Computed values

r2SCAN+rVV10 run on zirconium diselenide (space group P6₃mc) finished: average volume per atom = 26 A^3/atom
DFT-HSE06 run on Ta₆NiPt (space group Pm3̄) finished: average volume per atom = 17 A^3/atom
PET-OMat-S (machine-learned potential) run on HfPdNi (space group I4mm) finished: average volume per atom = 16 A^3/atom
DFT-r2SCAN run on SrZnC2O6 (space group R-3), +1.5% biaxial strain in the (10-10) plane finished: average volume per atom = 12 A^3/atom
PET-MAD-S 1.6 (machine-learned potential) run on ordered Mg₀.₈Zn₀.₂S₀.₄Se₀.₆ (space group Imm2), (001) in-plane biaxial strain of +0.75% finished: average volume per atom = 24 A^3/atom
PET-OMAD-S (machine-learned potential) run on rock salt gallium nitride (space group Fm3̄m), under uniaxial strain of -2% in the [001] direction finished: average volume per atom = 9 A^3/atom; vs experiment: unstrained GaN (P63mc): volume = 11.52 Å³/atom (diffraction)
PET-OMAD-S+D3(BJ) (machine-learned potential) run on indium monosulfide (space group C2/m) finished: average volume per atom = 25 A^3/atom; vs experiment: InS (Pnnm): volume = 23.29 Å³/atom (diffraction)
DFT-HSE06 run on Au2InGaTe4 (space group I-42m) finished: average volume per atom = 32 A^3/atom
DFT-PBEsol run on Mg₅Zn₂O₇ (space group I4/mmm), pressure: 10 GPa finished: average volume per atom = 9 A^3/atom
rVV10 run on gold(I) iodide (space group Cmme) finished: average volume per atom = 33 A^3/atom; vs experiment: AuI (P42/ncm): volume = 32.48 Å³/atom (diffraction)
PET-MAD-S 1.6 (machine-learned potential) run on KAlSiO4 (space group I-4) finished: average volume per atom = 15 A^3/atom; vs experiment: KAlSiO4 (P63): volume = 14.35 Å³/atom (diffraction)
DFT-PBEsol run on half-Heusler TaIrGe, (110) in-plane biaxial strain of +1.6% finished: average volume per atom = 18 A^3/atom
DFT-HSE06 run on Ga₃BNP₃ (space group Cm) finished: average volume per atom = 16 A^3/atom
BEEF-vdW run on CoPtSi₄ (space group P4/mmm), pressure: 6 GPa finished: average volume per atom = 14 A^3/atom
PET-MAD-S 1.6 (machine-learned potential) run on LiVOsSn (space group F4̄3m) finished: average volume per atom = 15 A^3/atom
DFT-HSE06 run on ordered Al₀.₂₅In₀.₇₅P₀.₅As₀.₂₅Sb₀.₂₅ (space group P1), under uniaxial strain of +2% in the [010] direction finished: average volume per atom = 27 A^3/atom
DFT-r2SCAN run on TiNbAl (space group Imm2) finished: average volume per atom = 17 A^3/atom
optB88-vdW run on K₃NbO₄ (space group I4/mmm) finished: average volume per atom = 16 A^3/atom
HSE06+D3(BJ) run on CF₅NS₂ (space group P1̄), pressure: 2 GPa finished: average volume per atom = 13 A^3/atom; vs experiment: CF5NS2 (P-1) at ambient pressure: volume = 15.72 Å³/atom (diffraction)
rMS-RPBEl run on zirconium silicate (space group I4̄m2) finished: average volume per atom = 24 A^3/atom; vs experiment: ZrSiO4 (I41/amd): volume = 10.90 Å³/atom (diffraction)
TPSS run on Hf₂GaSb₃ (space group P4̄m2), pressure: 6 GPa finished: average volume per atom = 21 A^3/atom
DFT-HSE06 run on Mo2WTiSi4 (space group Pmm2) finished: average volume per atom = 15 A^3/atom
BLYP+D3(BJ) run on CdSiN₂ (space group I4̄2d) finished: average volume per atom = 12 A^3/atom
DFT-PBEsol run on CaOBr (space group C2/m) (remark: doubtful: two programs disagree under PBEsol) finished: average volume per atom = 23 A^3/atom
AM05 run on barium hexafluoroplatinate (space group R3̄m) finished: average volume per atom = 15 A^3/atom
DFT-r2SCAN run on BaRhGeSi₂ (space group I4mm) finished: average volume per atom = 20 A^3/atom
r2SCAN+rVV10 run on Zr₂VFe₃ (space group R3̄m), pressure: 8 GPa (remark: doubtful) finished: average volume per atom = 14 A^3/atom
DFT (LDA) run on Hf₄N (space group Pm3̄m) finished: average volume per atom = 17 A^3/atom
MACE-MPA-0+D3(BJ) (machine-learned potential) run on ordered In₀.₅Al₀.₅GaO₃ (space group Cm) finished: average volume per atom = 11 A^3/atom
DFT-PBEsol run on ZnPbP₂ (space group I4̄2d) finished: average volume per atom = 23 A^3/atom
r2SCAN+D3(BJ) run on Se₂I (space group C2/m) finished: average volume per atom = 32 A^3/atom
N12 run on LaZrBi (space group P4/nmm) finished: average volume per atom = 29 A^3/atom